DFT results

r2SCAN predicts that cubic Y3AlN (space group Pm-3m) has a minimum over directions of the r2SCAN phonon-limited resistivity ρ at 300 K of 25.47 μΩ-cm.
PBEsol predicts that cubic ReBe2 (space group Fd-3m) has a ρ(300 K) for 8 nm × 8 nm wire of 21.7 μΩ-cm.
r2SCAN predicts that β-VO(PO4) has a volume of 11.9 Å³ per atom. When it is measured, the volume is 11.87 Å³/atom (diffraction).
r2SCAN gives cubic BaHg (space group Pm-3m) a minimum over directions of the r2SCAN phonon-limited resistivity ρ at 300 K of 23.05 μΩ-cm, a resistivity ratio of the least conductive to the most conductive direction at the r2SCAN level of 1, a phonon contribution to the resistivity at 77 K (Ziman formula, r2SCAN meta-GGA) of 5.45 μΩ-cm, a r2SCAN relative temperature coefficient of the electron-phonon resistivity, d(ln ρ)/dT, at 300 K of 0.337 % per K, a r2SCAN Drude scattering time τ at 300 K of 8.5 fs and a plasma energy ħω_p (r2SCAN) of 4.99 eV.
r2SCAN gives orthorhombic KCu4P2 (space group Cmmm) a formation enthalpy of -0.23 eV per atom.
anisotropic Eliashberg theory in PBEsol predicts that trigonal Ba3Pd (space group P-3m1) has an anisotropic Eliashberg Tc of 0.0 K.
r2SCAN predicts that NaBiTi2O6 (space group P1) has a volume of 11.8 Å³ per atom.
r2SCAN gives tetragonal Sr2TiGeO6 (space group P4/mmm) a high-frequency dielectric constant ε∞ of 4.86, a frequency of the softest optical mode at the Brillouin-zone center of 98 cm^-1, a highest phonon frequency at Γ with the non-analytical term correction of 784 cm^-1, a lowest IR-active phonon frequency of 98 cm^-1 and a static birefringence of 7.03.
r2SCAN+D4 predicts that trigonal Bi2PoTe2 (space group P-3m1) has a net magnetization of 0.00 Bohr magnetons per atom.
r2SCAN+rVV10 gives cubic InTe (space group Pm-3m) a volume of 28.1 Å³ per atom. As measured, InTe (Fm-3m) has a volume of 29.22 Å³/atom (diffraction).
r2SCAN gives orthorhombic BaNiPbSn3 (space group Cmcm) a ρ_calc of 8.03 g/cm³, a cohesive energy of 3.57 eV per atom and a total DOS at the Fermi energy of 0.508 per eV per atom.
r2SCAN+rVV10 gives InGa3Se4 (space group R3m) a formation enthalpy of -0.65 eV per atom.
AMSET (r2SCAN's bands fitted to HSE06's, with spin-orbit coupling) predicts that sulvanite-type Cu3TaS4 (temperature: 300, bands: hse06, carriers: electrons, doping: 19) has an electron POP scattering rate at 300 K (undoped crystal) of 7.7 per ps.
r2SCAN+D4 gives orthorhombic LuSCl (space group Pmmn) a volume of 25.5 Å³ per atom.
r2SCAN predicts that hexagonal DyPdSb (space group P6_3mc) has a volume of 22.4 Å³ per atom.
r2SCAN+rVV10 gives NaLiBeI4 (space group I-4) a ρ_calc of 3.83 g/cm³ and a cohesive energy of 2.83 eV per atom.
r2SCAN gives cubic LaRuH3 (space group Pm-3m) a ρ_calc of 7.52 g/cm³, a cohesive energy of 3.93 eV per atom and a total DOS at the Fermi energy of 0.321 per eV per atom.
r2SCAN predicts that trigonal Sc2Hf3Ti7N12 (space group P-3m1) has a volume of 10.3 Å³ per atom.
PBEsol gives tetragonal PtTiO4 (space group I4_1md) a formation enthalpy of -1.83 eV per atom.
vdW-DF3-opt2 predicts that TlI-type SnS has a ρ_calc of 5.23 g/cm³ and a ΔE vs. competing phases of 12 meV per atom. Experiment gives SnS (herzenbergite, Pnma) a density of 5.197 g/cm³ (calculated from X-ray cell).
HSE06 gives triclinic CaHg2B6O12 (space group P-1) a calculated bandgap energy of 4.65 eV.
an independent-particle absorption spectrum (r2SCAN+rVV10, shifted to HSE06's gap) gives tetragonal KAlO2 (space group P4_12_12) (gap: HSE06, wavelength: 589, thickness: 500) a calculated absorption onset relative to the band gap of 1.07 eV, a 589 nm refractive index of 1.60 and a birefringence at 589 nm of 0.002. When KAlO2 (cubic, Fd-3m) is measured, the refractive index is 1.603 (single crystal, at 589 nm).
r2SCAN+rVV10 gives MgGeSb2 (space group P-4m2) a formation enthalpy of -0.05 eV per atom.
r2SCAN gives rhombohedral AuSn3Sb6 (space group R-3m) a ρ_calc of 7.64 g/cm³, a ΔE vs. competing phases of 60 meV per atom, a cohesive energy of 2.83 eV per atom and a total DOS at the Fermi energy of 0.40 per eV per atom.